First-principles data

B4 Fe2 Ni1 Pd1 (No. 6) was studied in MACE-MPA-0 (machine-learned potential), where its volume per atom equals 9 Å³ per atom.
ordered W0.5Mo0.5Se2 (No. 187) (biaxially strained by +1.5% in the (0001) plane) was studied in PET-OMat-S+D3(BJ) (machine-learned potential), where its volume per atom equals 20 Å³ per atom.
KTaO3 (R-3) was studied in PET-MAD-S 1.6+D3(BJ) (machine-learned potential), where its volume per atom equals 15 Å³ per atom. Measurements on KTaO3 (Pm-3m) find a volume of 12.69 Å³/atom (298 K, diffraction).
C1 Ge1 Si2 (No. 160) (biaxially strained by +1% in the (0001) plane) was studied in DFT-PBE, where its volume per atom equals 16 Å³ per atom.
Within MACE-MPA-0 (machine-learned potential), Fe2 Mn1 Ni7 Ru2 (No. 47) is found to have a volume per atom of 12 Å³ per atom.
Al1 Bi1 Hg1 Te4 (No. 82) was studied in PET-OMAD-S (machine-learned potential), where its volume per atom equals 34 Å³ per atom.
Within DFT-PBEsol, MnCdTe2 (R3m) (no spin) is found to have a volume per atom of 27 Å³ per atom.
Within PET-MAD-S 1.6+D3(BJ) (machine-learned potential), Ga1 In3 Li4 Se8 (No. 160) (biaxially strained by +1% in the (0001) plane) is found to have a volume per atom of 25 Å³ per atom.
ordered Mo0.5W0.5S2 (No. 187) (biaxially strained by +1.6% in the (0001) plane) was studied in rev-vdW-DF2, where its volume per atom equals 18 Å³ per atom.
Within r2SCAN+D4, InGaAl4As6 (C222) (+2.4% biaxial strain in the (001) plane) is found to have a volume per atom of 24 Å³ per atom.
Within GFN1-xTB (tight binding), wurtzite copper monochloride (No. 186) (biaxially strained by +1% in the (0001) plane) is found to have a volume per atom of 21 Å³ per atom. As measured, unstrained CuCl (P63mc) has a volume of 21.25 Å³/atom (diffraction).
Within DFT-PBEsol, MgTiO3 (magnesium titanium trioxide) (No. 12) (biaxially strained by +3% in the (001) plane) is found to have a volume per atom of 11 Å³ per atom. Measurements on unstrained MgTiO3 (R-3) find a volume of 10.25 Å³/atom (diffraction).
Within rev-vdW-DF2, Pd1 Pt1 Se4 (No. 14) (at a pressure of 1.5 GPa) is found to have a volume per atom of 21 Å³ per atom.
Within DFT-PBE, Al1 La1 S8 Ta2 (No. 8) (biaxially strained by -3% in the (001) plane) is found to have a volume per atom of 23 Å³ per atom.
As1 Cd1 P1 Sn1 (No. 160) ([0001] axis strained uniaxially by -2.4%) was studied in PET-OMat-S (machine-learned potential), where its volume per atom equals 28 Å³ per atom.
InN (F-43m) (-2% biaxial strain in the (001) plane) was studied in PET-OMat-S (machine-learned potential), where its volume per atom equals 16 Å³ per atom. In the lab, unstrained InN (P63mc) shows a volume of 15.39 Å³/atom (diffraction).